formula  space group  system  theory  remark  result  experiment
hcp Pt  P63/mmc  -  DFT (r2SCAN)  -  average volume per atom 15.4 Å3/atom  Pt (Fm-3m): volume 15.09 Å³/atom (diffraction)
BaAlGe  P-6m2  (10-12) surface  DFT (r2SCAN)  -  surface energy 0.80 J m-2  -
Sr<sub>3</sub>Ni<sub>4</sub>  C2/m  -  r2SCAN+rVV10  -  average volume per atom 26.6 Å3/atom  -
La3Bi9O16(NO3)4  Pmm2  -  the study of doping limits (r2SCAN+rVV10, against HSE06's band edges)  -  n-type pinning energy below the CBM 1.38 eV  -
Li2CdGeS4  Pmn21  -  hybrid DFT (HSE06)  -  calculated electronic band gap 3.51 eV  optical gap 3.1 eV (diffuse-reflectance spectroscopy)
Ca<sub>7</sub>Mn<sub>8</sub>Si<sub>17</sub>O<sub>48</sub>  P1  -  r2SCAN+U  -  mass density 3.49 g/cm³; energy above the convex hull of competing phases 54 meV atom⁻¹  -
BaRu(SO<sub>4</sub>)<sub>2</sub>  C2/m  -  hybrid DFT (HSE06)  -  average volume per atom 14.2 Å3/atom  -
ottemannite Sn<sub>2</sub>S<sub>3</sub>  -  (101) surface  r2SCAN+rVV10  -  surface energy 0.29 J m-2  -
MoHg<sub>7</sub>As<sub>7</sub>P<sub>6</sub>  R3  (10-11) surface  r2SCAN+rVV10  perhaps lowered by a distortion  surface energy 0.36 J m-2  -
La<sub>4</sub>Mg<sub>6</sub>IrSn<sub>6</sub>  Im-3m  (111) surface  DFT (r2SCAN)  -  surface energy 0.98 J m-2  -
Sr<sub>5</sub>LaV<sub>2</sub>O<sub>7</sub>N<sub>3</sub>  P2<sub>1</sub>  (102) surface  DFT (r2SCAN)  on (102), with the saddle 0.07 eV below the gas  r2SCAN H<sub>2</sub>(g) dissociative chemisorption barrier 0 eV  -
Zr<sub>6</sub>Sn<sub>2</sub>C  P2<sub>1</sub>/c  -  DFT (r2SCAN)  -  K<sub>0</sub> 107 GPa  -
CsLa<sub>2</sub>AgSe<sub>4</sub>  Cmcm  -  DFT (r2SCAN)  -  average volume per atom 31.8 Å3/atom  -
Li<sub>8</sub>Sr<sub>8</sub>Mg<sub>2</sub>Ga<sub>8</sub>Al<sub>13</sub>SiN<sub>31</sub>  P1  -  DFT (r2SCAN)  -  formation enthalpy -1.08 eV per atom  -
MnPdTeO6  P312  -  r2SCAN+U  -  formation enthalpy -1.22 eV per atom  -
HgSn7S8  Pmc21  -  r2SCAN+rVV10  -  formation enthalpy -0.45 eV per atom  -
NaLi<sub>2</sub>Ti<sub>4</sub>Ga<sub>5</sub>  P4/nmm  -  r2SCAN+rVV10  -  modulus of rigidity (G) 22 GPa; Young's modulus 53 GPa  -
BiSbO4  Pnna  -  hybrid DFT (HSE06)  -  calculated min. direct gap 4.28 eV; mass density 8.14 g/cm³  -
Sm<sub>18</sub>Si<sub>4</sub>As<sub>17</sub>  R-3m  (0001) surface  PET-MAD  -  non-dissociative H<sub>2</sub>O adsorption energy for structures optimised and evaluated with a machine-learning interatomic potential -0.24 eV  -
Cs<sub>3</sub>Sc<sub>8</sub>Th<sub>3</sub>Se<sub>16</sub>  R-3m  -  DFT (r2SCAN)  -  formation enthalpy -1.87 eV per atom  -
Zn<sub>11</sub>Ni<sub>9</sub>Al<sub>2</sub>O<sub>22</sub>(OH)<sub>2</sub>  C2/m  -  r2SCAN+U  -  modulus of rigidity (G) 64 GPa; Young's modulus 171 GPa  -
LaTa<sub>3</sub>W<sub>3</sub>MoS<sub>14</sub>  P-6  no spin  r2SCAN+rVV10  -  average volume per atom 21.0 Å3/atom  -
AgGePH<sub>3</sub>Br<sub>3</sub>  Cc  -  hybrid DFT (HSE06)  -  calculated min. direct gap 3.32 eV; mass density 3.25 g/cm³  -
La<sub>8</sub>Ru<sub>3</sub>Si<sub>12</sub>  P-6m2  -  DFT (r2SCAN)  -  magnetization M 0.00 Bohr magnetons per atom  -